Computed values

Compound & Space group & Theory & Volume [Å³/atom] & measured \\
\hline
TaMo7 & P4/mmm & r2SCAN & 15.9 & - \\
Rb2ReBr2Cl4 & I4/mmm & r²SCAN+rVV10 & 28.4 & - \\
Mg2HgGe & Fm-3m & r2SCAN & 20.0 & - \\
Cs3TaTe4 & I-43m & r²SCAN+rVV10 & 46.8 & - \\
AgP4N7 & Pmn2_1 & r2SCAN & 11.4 & - \\
C2H8AgN2O4Re & P-1 & r²SCAN+rVV10 & 10.1 & volume 10.48 Å³/atom (100 K, diffraction) \\
CaMgBiI & R-3m & r²SCAN+rVV10 & 34.1 & - \\
CeZnPN & R-3m & r2SCAN & 17.2 & - \\
Y2NiRh3As4 & P-4m2 & r2SCAN & 17.4 & - \\
Sc4RhGa3 & Pmm2 & r2SCAN & 19.0 & - \\
HfCoCuSn & F-43m & r2SCAN & 15.4 & - \\
ThTcAsN & P4/nmm & r2SCAN & 18.3 & - \\
Nb3ZnC & Cmcm & r2SCAN & 14.8 & - \\
Cs2TlAsBr6 & Fm-3m & r²SCAN+rVV10 & 36.6 & - \\
BaYbIr2N2 & P-4m2 & r2SCAN & 18.2 & - \\
Pt3Cu3Ga2 & Pmmm & r2SCAN & 13.6 & - \\
TiCo4Cu & F-43m & r2SCAN & 12.0 & - \\
Cs3AcSc2Te6 & C2/m & r²SCAN+rVV10 & 38.9 & - \\
SrPt2Au3 & P6/mmm & r2SCAN & 20.2 & - \\
Bi2PdNpO8 & C2/m & r2SCAN & 14.9 & - \\
Tl3(B12H12)Cl & R-3m & r2SCAN & 11.4 & - \\
Ca2Os2Ge2C & C2/m & r2SCAN & 18.2 & - \\
SrAu4Al & Cmcm & r2SCAN & 20.6 & - \\
Cu2HfGa & Fm-3m & r2SCAN & 14.5 & - \\
NdCoGa & Pnma & r2SCAN & 19.4 & - \\
Ca3Cu2Zn7 & R-3m & r2SCAN & 17.8 & - \\
LaCu2GaAl & P4/nmm & r2SCAN & 18.6 & - \\
YRhP & P-6m2 & r2SCAN & 18.5 & - \\
Ni2InSn & Pmm2 & r2SCAN & 17.0 & - \\
ZrAuGa2 & P4/mmm & r2SCAN & 17.5 & - \\
SmCoSb3 & Pbcm & r2SCAN & 23.3 & - \\
La2Ir3Sb4 & Pnma & r2SCAN & 23.2 & - \\